How well do first-principles methods describe CdIn2S4 (Fd-3m)?

Band gap
- calculated, r²SCAN: 1.76 eV
- calculated, mBJ: 2.76 eV
- calculated, DFT-LDA: 1.05 eV
- calculated, HISS: 2.75 eV
- calculated, GGA-PBE: 1.04 eV
- calculated, PBE0: 2.91 eV
- calculated, HSE06+D3: 2.48 eV
- calculated, GW (G0W0@r²SCAN): 2.34 eV
- calculated, GGA-PBEsol: 1.17 eV
- calculated, r²SCAN with spin-orbit coupling, on the r²SCAN structure: 1.77 eV
- calculated, RPBE: 1.01 eV
- calculated, optB88-vdW: 0.86 eV
- calculated, DD-r²SCANH with spin-orbit coupling, on the r²SCAN structure: 2.67 eV
- calculated, PBEsol+D3: 1.34 eV
- experiment: 2.28 eV (spinel, 300 K, indirect, allowed, optical)
- experiment: 2.3 eV (spinel)
- experiment: 2.35 eV (single crystal, room-temperature optical absorption)
- experiment: 2.21 eV (300 K, indirect, reflectivity)

C11
- calculated, PET-OMat-S (machine-learned potential): 78.03 GPa
- calculated, GGA-PBEsol: 88.49 GPa
- calculated, r²SCAN: 89.9 GPa
- experiment: 121.5 GPa (spinel, 300 K, Brillouin scattering)

Highest zone-center phonon (calculated without LO-TO splitting)
- calculated, GGA-PBEsol: 350.9 cm⁻¹
- calculated, r²SCAN: 358 cm⁻¹
- calculated, GGA-PBE: 335.3 cm⁻¹
- experiment: 366 cm⁻¹ (spinel, 300 K, A1g, Raman)
- experiment: 374 cm⁻¹ (spinel, 76 K, A1g, Raman)

Electron mass
- calculated, optB88-vdW: 0.093 m_e
- calculated, WC: 0.093 m_e
- calculated, DFT-LDA: 0.104 m_e
- calculated, MS2: 0.141 m_e
- calculated, HSE06 with spin-orbit coupling where it matters, over all directions: 0.15 m_e
- calculated, BLYP: 0.114 m_e
- calculated, revTPSS: 0.121 m_e
- calculated, GGA-PBEsol: 0.111 m_e
- calculated, mBJ: 0.211 m_e
- calculated, r²SCAN: 0.14 m_e
- calculated, LAK: 0.18 m_e
- calculated, GGA-PBE: 0.107 m_e
- calculated, r²SCAN+rVV10, without spin-orbit coupling, over all directions: 0.15 m_e
- calculated, SCAN: 0.138 m_e
- experiment: 0.18 m_e
- experiment: 0.19 m_e (single crystal, density-of-states mass from Seebeck and Hall measurements)

Pressure slope of the gap
- calculated, r²SCAN: 83.4 meV/GPa
- experiment: 71 meV/GPa (spinel, 298 K, indirect gap, optical absorption)
- experiment: 70 meV/GPa (roughly, at room temperature, by optical absorption, on a single crystal)

C44
- calculated, PET-OMat-S (machine-learned potential): 33.75 GPa
- calculated, r²SCAN: 38.7 GPa
- calculated, GGA-PBEsol: 36.33 GPa
- experiment: 25.7 GPa (spinel, 300 K, Brillouin scattering)